| Formula | Space group | Theory | Remark | Average volume per atom [Å3/atom] | experiment |
|---|---|---|---|---|---|
| La3MnGaS7 | P63, no. 173 | r²SCAN+rVV10 | not the ground state | 22.8 | volume = 22.68 Å³/atom (diffraction) |
| Ti5VIr6 | Immm | DFT-PBEsol | - | 14.4 | - |
| CsNaMgCdSb2 | Cm, no. 8 | SevenNet-0 (machine-learned potential) | - | 34.2 | - |
| VRu2Ni | P4/mmm, no. 123 | r²SCAN+rVV10 | - | 12.5 | - |
| ordered Hg0.5Zn0.5Se | Cm, no. 8 | DFT-HSE06 | - | 26.1 | - |
| PdS | P42/mmc, no. 131 | DFT-r2SCAN | - | 18.9 | PdS (P42/m): volume = 17.07 Å³/atom (diffraction) |
| CoNiAuAgSn4 | Cm, no. 8 | MACE-MPA-0 (machine-learned potential) | - | 20.2 | - |
| double perovskite Ba2CaWO6 | Fm-3m, no. 225 | PET-OMAD-S (machine-learned potential) | - | 14.7 | Ba2CaWO6 (I4/m): volume = 14.81 Å³/atom (diffraction) |
| Co4As3PS4 | Cm, no. 8 | DFT-r2SCAN | - | 14.4 | - |
| SrCo2O3 | Cmmm | HISS | - | 12.9 | - |
| Sc3AsS | P21/m | DFT-r2SCAN | - | 20.4 | - |
| NaCl-type ScSe | - | rMS-RPBEl | - | 20.8 | volume = 20.09 Å³/atom (diffraction) |
| Mg2Cd3Hg3Se2Te6 | P1, no. 1 | DFT-r2SCAN | - | 33.4 | - |
| PdAu4Al | Amm2, no. 38 | EAM (force field) | - | 16.6 | - |
| AuAg3In8 | Pm-3m | DFT-r2SCAN | - | 23.9 | - |
| Mg4Zr4Pd3Pt5 | Cm, no. 8 | SevenNet-l3i5 (machine-learned potential) | - | 18.4 | - |
| Te | Pm-3m, no. 221 | OFR2 | - | 31.4 | Te (P3221): volume = 33.77 Å³/atom (diffraction) |
| Mo2VS3Se3 | Cm | rev-vdW-DF2 | - | 18.8 | - |
| Sb2SnTe4Se | P1, no. 1 | rev-vdW-DF2 | - | 35.2 | - |
| Ti6N2O | P-31m, no. 162 | r²SCAN+D3(BJ)-ATM | - | 12.1 | - |
| Ta4V4FeCo3 | P422, no. 89 | DFT-HSE06 | - | 13.8 | - |
| In2Al3As4Bi | I-4m2, no. 119 | DFT-PBEsol | - | 26.5 | - |
| Sc4P2SbAsO16 | Immm, no. 71 | DFT-HSE06 | - | 10.3 | - |
| In2GaAlO6 | R-3, no. 148 | SevenNet-0 (machine-learned potential) | - | 11.0 | - |